Simulation summary

The (11-20) surface of InGaMgO4 (R3m) (5.0 Å film) was studied in r²SCAN, where its calculated smallest valence-to-conduction band gap at the same k-point equals 2.126 eV.
V_N (q = 0) (site 1 of 6) in InAl2N3 (P3m1, No. 156) (36 atoms/cell) was studied in GGA-PBEsol (remark: doubtful), where its total magnetic moment per cell equals 0.125 μB and its maximum site-projected spin moment equals 0.015 μB.
Experiment gives CoFe (Pm-3m) a volume of 11.66 Å³/atom (diffraction). Within PET-OMat-S (machine-learned potential), CoFe (P-6m2) (remark: not the ground state) is found to have an average volume per atom of 10.0 A^3/atom.
When bulk Si3N4 (amorphous) is measured, the band gap is 5.0 eV (stoichiometric). The (0001) facet of beta-silicon nitride (4.4 Å thick film) was studied in PBE0@PBE, where its calculated VBM–CBM gap equals 3.41 eV.
N_O (next to 1 Cd, 1 Mg and 2 Zn) in MgCdZnO3 (Cmc2_1, No. 36) (16.7% N doping) was studied in DFT-LDA, where its total magnetic moment per cell equals 0.990 μB and its maximum site-projected spin moment equals 0.255 μB.
In experiments on undoped WS2 (3R, R3m), the optical gap is 2.07 eV. Within PBE+D3(BJ), Se_S (site 1 of 2) in rhombohedral tungsten disulphide (1 out of 24) is found to have a calculated largest energy gap near the Fermi level of 0.901 eV and a calculated HOMO-LUMO energy gap ΔE_HL of 0.901 eV.
WSiC2 (R3m, No. 160) was studied in DFT-LDA, where its electronic density of states near the Fermi level (within about 0.2 eV) equals 0.396 states/eV per atom and its average v_F equals 3.363 10⁵ m/s.
The (100) facet of Cd2SeS (Pmn2_1, No. 31) (4.3 Å thick film) was studied in r²SCAN, where its ⟨d_NN⟩ equals 2.500 angstrom, its distance between the top and bottom atomic planes of the slab equals 2.722 angstrom and its minimum nearest-neighbour distance equals 2.465 angstrom.
Within GGA-PBE, HfSnGe2O8 (C222, No. 21) is found to have a transverse wave speed c_T in a polycrystalline solid of 3.082 km/s and a θ_D^el of 442.3 K.
Experiment gives MoO3 (α, orthorhombic) a band gap of 3.0 eV (bulk, approximate value). ε-molybdenum(VI) oxide was studied in HSE06@PBE, where its calculated VBM–CBM gap equals 3.35 eV.
Within PBEsol0, the (010) surface of YSc2In2N5 (Imm2) (6.9 Å film) is found to have a calculated VBM–CBM gap of 2.45 eV.
As measured, undoped LaNbO4 (monoclinic fergusonite, C2/c) has a band gap of 4.35 eV (powder, UV-vis diffuse reflectance). Within GGA-PBE, Zr substituting for La in LaNbO4 (I41/a) (1 in 4) is found to have a calculated largest energy gap near the Fermi level of 3.279 eV and a calculated HOMO-LUMO energy gap ΔE_HL of 0.000 eV.
Within GGA-PBE, GeSc2Te4 (I-4m2, No. 119) is found to have a cell parameter a of 5.922 angstrom and a lattice constant c of 11.74 angstrom.
Within r²SCAN, Zn2InAl3O8 (Cm, No. 8) (remark: doubtful: it includes the strain energy of another functional's geometry) is found to have a heat of formation of -2.49 eV/atom.
Within PBE0@PBE, the (10-11) facet of ilmenite sodium antimonate (9.0 Å thick film) is found to have an E_vac − E_CBM of 3.76 eV.
Measurements on undoped Ta2O5 (phase not stated) find a band gap of 4.2 eV (300 K). Within HSE06@PBE, a neutral O vacancy (site 2 of 3) in Ta2O5 (Pbam) (28-atom cell) is found to have a calculated largest energy gap near the Fermi level of 3.055 eV and a calculated HOMO-LUMO energy gap ΔE_HL of 1.845 eV.